Simulation summary

Crystal; Space group; System; Theory; Remark; Result; experiment
YScAlN₃; Imm2, No. 44; -; SevenNet-0 (machine-learned potential); -; cell volume per atom 11.8 Å³ per atom; -
HfZr₂GeO₈; C222, No. 21; -; PBE; doubtful: it includes the strain energy of another functional's geometry; formation enthalpy -2.93 eV per atom; -
CuHfTiBi₃; Pmm2, No. 25; -; PBE; -; DOS within ~0.2 eV of EF 0.707 states/eV per atom; -
NbCoCu; Imma, No. 74; under uniaxial strain of +1.2% in the [001] direction; r2SCAN; -; "distance from niobium to the furthest atom in its first coordination sphere 2.979 angstrom; avg. transverse strain εT -0.400 %"; -
Mg2STe; P3m1; +2.4% biaxial strain in the (11-20) plane, other dimensions held; PBEsol0; -; calculated energy band gap 2.70 eV; -
ScSn₂NbO₆; Amm2, No. 38; -; PBE; -; cell volume per atom 14.4 Å³ per atom; -
LuAlO₃; I4/mcm, No. 140; -; SevenNet-0 (machine-learned potential); -; cell volume per atom 10.0 Å³ per atom; -
TaMoN; P3m1, No. 156; in the HfMoN lattice; TPSS; -; calculated energy band gap 0.00 eV; -
Cr₂O₃F; Amm2, No. 38; -; r2SCAN; -; largest local spin magnetic moment μ_spin 2.700 μ_B; -
trigonal LiNbO₃; -; under uniaxial strain of +2.4% in the [0001] direction; HSE06@PBE; -; calculated energy band gap 5.45 eV; unstrained LiNbO3 (R3c): band gap 3.88 eV (UV absorption edge)
CaZn₂Sb₂; P3̄m1, No. 164; at 6 gigapascals; LDA; doubtful; DOS within ~0.2 eV of EF 0.051 states/eV per atom; -
Sn₂GeSi; P3m1, No. 156; ε_biax = +1.5% in the (0001) plane; LDA; -; lowest zone-center optical phonon frequency (negative if imaginary) 45.79 cm-1; -